First-principles data

[r²SCAN] SnMo₂O₆ (space group P2₁/c): volume = 11.4 Å³ per atom
[r²SCAN] SrTh₂H₆ (space group P3̄m1): volume = 14.4 Å³ per atom
[r²SCAN] FePd₇Be₈ (space group I4₁32): volume = 10.9 Å³ per atom
[r²SCAN] CO₂ (space group P4₂/mnm): volume = 14.7 Å³ per atom [observed: CO2 (Pa-3): volume 14.82 Å³/atom (150 K, diffraction)]
[r²SCAN] Cu₅C₂S (space group P1): volume = 12.5 Å³ per atom
[r²SCAN] Ba₂CuTaTe₅ (space group Pm): volume = 34.7 Å³ per atom
[r²SCAN] Nb₃Ni₂Si₃ (space group Cmcm): volume = 13.9 Å³ per atom
[r²SCAN] Mn3InAl5 (space group P4/nmm): volume = 15.6 Å³ per atom
[r2SCAN+U] GaRhZrO₅ (space group Pbam): volume = 10.6 Å³ per atom
[r2SCAN+rVV10] Rb₂SrMn₄P₄ (space group R3̄m): volume = 26.1 Å³ per atom
[r²SCAN] HfV₂Co (space group R3m): volume = 14.7 Å³ per atom
[r²SCAN] TiRuGe (space group Pnma): volume = 15.2 Å³ per atom
[r2SCAN+rVV10] BiSi₂O₄ (space group C2): volume = 17.3 Å³ per atom
[r²SCAN] Be₂₃Si₅N₂₂ (space group Pm): volume = 7.4 Å³ per atom
[r2SCAN+rVV10] Pd3InAs3 (space group Cmc21): volume = 18.3 Å³ per atom
[r²SCAN] Fe₄GeP₃ (space group Pm): volume = 11.9 Å³ per atom
[r2SCAN+U+rVV10] CrVF₈ (space group C2/m): volume = 11.7 Å³ per atom
[r2SCAN+U+rVV10] NaVWI₆ (space group P4₂/m): volume = 35.0 Å³ per atom
[r2SCAN+rVV10] TlPm₄Se₃ (space group I4/mmm): volume = 27.2 Å³ per atom
[r2SCAN+U] AgMg₃Fe₂O₄(BO₃)₂ (space group Pbam): volume = 9.9 Å³ per atom
[r2SCAN+U+rVV10] Co2ClF3 (space group C2/m): volume = 14.2 Å³ per atom
[r2SCAN+rVV10] wurtzite BeTe: volume = 22.4 Å³ per atom
[r2SCAN+rVV10] K₅AgO₂S (space group P4/mmm): volume = 27.0 Å³ per atom
[r²SCAN] Fe₅N (space group Pbam): volume = 11.1 Å³ per atom
[r²SCAN] VPdAu (space group Imm2): volume = 15.5 Å³ per atom
[r²SCAN] MnFeGe₂ (space group Pmm2): volume = 14.8 Å³ per atom
[r²SCAN] Y₂Si (space group Pmma): volume = 25.9 Å³ per atom
[r²SCAN] La₂YCuO₅ (space group P31m): volume = 17.3 Å³ per atom
[r2SCAN+rVV10] In₂SnS₅ (space group P1̄): volume = 23.2 Å³ per atom
[r²SCAN] ScFe₄Si₂ (space group Pnnm): volume = 13.2 Å³ per atom
[r²SCAN] ScTaMn₄ (space group R3m): volume = 14.9 Å³ per atom
[r²SCAN] Ti₂WMo₂Mn₆In (space group Immm): volume = 15.1 Å³ per atom